Calculated properties

compound & symmetry & system & experiment & method & remark & result \\
\hline
AgAl2S4 & P-42m & +1.5% biaxial strain in the (001) plane & - & PET-OMat-S (machine-learned potential) & - & volume 23 Å³ per atom \\
cubic Hf$_{4}$Zr$_{4}$Mo$_{3}$WIr$_{4}$ & P$\bar{4}$3m & - & - & HSE & - & calculated band gap 0.0 eV \\
trigonal Co$_{2}$AuCu$_{2}$In & P3m1 & under an applied pressure of 8 GPa & - & GGA-PBEsol & - & net moment 0.3 μB per atom \\
tetragonal TiCo$_{2}$Al$_{5}$ & I4/mmm & - & - & r²SCAN & - & energy of formation -0.5 eV per atom \\
monoclinic Mo$_{4}$Ru$_{6}$CoNi & Cm & +1.5% strain applied along the [001] axis & - & HSE & - & density of states within about 0.4 eV of the Fermi level 0.734 states/eV per atom \\
tetragonal Sc$_{5}$Co$_{4}$Ge & P4/mmm & - & - & r²SCAN & - & net moment 0.2 μB per atom \\
tetragonal BeHgGe$_{2}$As$_{4}$ & I$\bar{4}$2m & - & - & optPBE-vdW & - & energy of formation 0.0 eV per atom \\
orthorhombic CN$_{2}$OSe$_{2}$ & P2$_{1}$2$_{1}$2$_{1}$ & - & - & HSE06+D3(BJ) & - & calculated smallest direct gap 2.288 eV; median energy of the optical transitions 6.933 eV \\
tetragonal Ti$_{5}$Fe$_{4}$Ni & P4/mmm & - & - & HSE & - & volume 13 Å³ per atom \\
BaSrLaTaO6 & Cm & -3% uniaxial strain along [001] & - & MACE-MPA-0 (machine-learned potential) & - & energy relative to the unstrained cell 7.061 meV/atom; uniaxial stress, positive in tension -4.642 GPa \\
double perovskite Cs$_{2}$AgAsCl$_{6}$ & - & lattice parameters set to Cs$_{2}$AgSbCl$_{6}$ values & - & GGA-PBEsol & - & static permittivity 27 \\
monoclinic Pd$_{5}$NiGe$_{4}$ & Pm & - & - & BEEF-vdW & - & calculated band gap 0.0 eV \\
monoclinic Ge$_{4}$Se$_{3}$Te & Pm & -0.8% strain applied along the [010] axis & - & LDA & - & calculated smallest direct gap 0.776 eV \\
tetragonal Ir$_{4}$Zn$_{3}$Si & I4/mmm & - & - & r²SCAN & - & calculated band gap 0.0 eV \\
orthorhombic Sr$_{4}$AuZn$_{3}$ & Pmm2 & - & - & HISS+SOC & - & density of states within about 0.2 eV of the Fermi level 0.647 states/eV per atom \\
tetragonal Au$_{5}$Al & P4/mmm & (001) biaxial strain, ε = +1.6% & - & r2SCAN+D3(BJ) & - & calculated band gap 0.0 eV \\
orthorhombic FeCo$_{3}$Ni$_{4}$ & Immm & - & - & GGA-PBEsol & - & density of states within about 0.2 eV of the Fermi level 1.100 states/eV per atom; spin polarisation near the Fermi level -67.07 %; largest spin moment on one atom 2.549 μB \\
CB4Cl6O & R3m & - & - & rVV10 & doubtful & mean electron mass 2.14 electron masses \\
monoclinic MoWGe$_{2}$Si$_{2}$ & C2/m & under an applied pressure of 2.5 GPa & - & r²SCAN & - & volume 14 Å³ per atom \\
monoclinic As$_{4}$Te$_{3}$S$_{3}$ & Cm & (001) biaxial strain, ε = -1.2% & - & r2SCAN+D4 & doubtful & mean electron mass 0.27 electron masses \\
tetragonal CuAl$_{3}$P$_{2}$S$_{2}$ & P$\bar{4}$m2 & lattice parameters set to CuAl$_{3}$P$_{2}$Se$_{2}$ values & - & ωB97X & - & calculated smallest direct gap 7.165 eV \\
Sn3Zr2SSe9 & P3m1 & +1.5% uniaxial strain along [11-20] & - & rev-vdW-DF2 & - & volume 26 Å³ per atom \\
tetragonal Sc$_{4}$Al$_{2}$O & I4/mmm & - & - & MACE-MPA-0 (machine-learned potential) & - & lowest optical phonon at the zone centre (negative if imaginary) 117.0 cm⁻¹ \\
monoclinic Nb$_{2}$Mo$_{3}$Se$_{10}$ & Cm & - & - & GFN1-xTB (tight binding) & doubtful: it relaxed to a cell whose proportions differ from the given one's by over 8% & density of states within about 0.4 eV of the Fermi level 0.598 states/eV per atom \\
rhombohedral TaNb$_{2}$W$_{4}$Cr & R$\bar{3}$m & - & - & r²SCAN & - & volume 16 Å³ per atom \\
rhombohedral Ba$_{2}$BiTaO$_{6}$ & - & - & Ba2BiTaO6 (R-3): band gap = 3.2 eV (film, 40 nm, optical absorption) & HSE & - & calculated band gap 3.6 eV \\
monoclinic MgPbSn$_{2}$Se$_{4}$ & P2/m & under +3.6% shear between [100] and [010] & - & r2SCAN0 & - & calculated smallest direct gap 0.312 eV \\
tetragonal Al$_{4}$GaN$_{4}$As & I$\bar{4}$m2 & - & - & PET-MAD-S 1.6 (machine-learned potential) & - & lowest optical phonon at the zone centre (negative if imaginary) 107.1 cm⁻¹ \\
hexagonal Ta$_{2}$HfC & P6$_{3}$/mmc & under an applied pressure of 15 GPa & - & r²SCAN & - & density of states within about 0.2 eV of the Fermi level 0.791 states/eV per atom \\
Fe2CoPt3Ni2 & R3m & - & - & r²SCAN & - & energy of formation 0.0 eV per atom \\
Pb2LiCuS2F2 & P-4m2 & - & - & r²SCAN & - & energy of formation -1.5 eV per atom \\
tetragonal CoZn$_{3}$ & I4/mmm & - & - & MACE-MPA-0 (machine-learned potential) & - & volume 13 Å³ per atom \\